Calculated properties

beta-Si₃N₄(0001) surface, d_slab = 7.3 Å / DFT (PBEsol) / average nearest-neighbour interatomic distance 1.681 Å / separation of the film's two opposite outermost atomic planes 6.395 Å / shortest nearest-neighbor distance 1.609 Å
3R-MoS2 (R3m) / GLLB-SC / calculated band gap Eg 1.20 eV
wurtzite ZnTe(11-20) surface, d_slab = 6.5 Å / DFT (PBE) / calculated lowest direct band-gap energy E_dir 2.144 eV; vs observed: ZnTe (P63mc): optical gap = 3.13 eV (nanostructure, 1.5 nm, (11-20) face, UV-Vis absorption)
Fe(1 1 1) surface (Im-3m, cubic), d_slab = 12.7 Å / DFT-LDA / E_vac − EF 4.56 eV; vs observed: work function = 4.81 eV ((111) face)
ordered Si₀.₇₅Ge₂.₂₅N₄ (P1, triclinic) / PET-OMat-S (machine-learned potential) (remark: doubtful: the cell isn't fully relaxed) / volume 12.2 Å³/atom
face-centered cubic Pd(1 1 1) surface, d_slab = 13.4 Å / DFT (PBEsol) / average nearest-neighbour interatomic distance 2.739 Å / separation of the film's two opposite outermost atomic planes 11.21 Å / shortest nearest-neighbor distance 2.738 Å
Be₃Na₂S₄ (P-6m2, hexagonal), neutral sodium vacancy (12-fold site), supercell size: 27 atoms / DFT (PBEsol) (remark: doubtful: the moment doesn't fit the electron count, so bands are partly filled on this k-mesh) / net spin magnetisation per cell 0.552 μ_B / max. atomic spin moment ms 0.044 μ_B
MoSi2-type CuHf₂(0 0 1) surface, d_slab = 16.8 Å / DFT (PBEsol) (remark: doubtful: it includes the strain energy of another functional's geometry) / surface formation energy 2.77 J/m^2
Al3As2Sb (Cm), Be substituting for Al (next to 3 As and 1 Sb), 1 in 15 / PBEsol+D3 (remark: doubtful: it includes the strain energy of another functional's geometry) / substitutional energy 1.12 eV
NbCrAlC (P-6m2), (11-20) surface, 4.5 Å film / r2SCAN meta-GGA (remark: doubtful: it includes the strain energy of another functional's geometry) / surface formation energy 2.52 J/m^2
AlBiS₃ (P3m1, trigonal), 2D form, 2-layer-thick film / PBE+D4 (remark: doubtful) / ionization potential 4.00 eV
ordered NiGe₀.₂₅Si₀.₇₅ (Pm, monoclinic) / DFT (PBEsol) / volume 12.1 Å³/atom
Ga₄In₂P₃Sb₃ (Pmm2, orthorhombic), neutral gallium antisite on the antimony site (site 2 of 2), supercell size: 24 atoms / DFT (PBE) / mean density of states in a window of roughly ±0.4 eV centred on EF 0.173 states/eV per atom
AuGaO2 (P63/mmc), neutral Ga-on-Au antisite, 32-atom cell / PW91 / mean density of states in a window of roughly ±0.4 eV centred on EF 0.041 states/eV per atom
BiSrS₂F (P4/nmm, tetragonal), 2D form, 2-layer-thick film / GLLB-SC (remark: doubtful: the k-points may have missed a band edge, or a crossing of bands) / calculated band gap Eg 1.51 eV; vs observed: BiSrS2F (P4/nmm): optical gap = 1.07 eV (at an unstated temperature, by optical absorption, on a powder)
ordered YRe₂Si₀.₅Ge₀.₅C (Amm2, orthorhombic) / PET-MAD-S 1.6 (machine-learned potential) / B0 188 GPa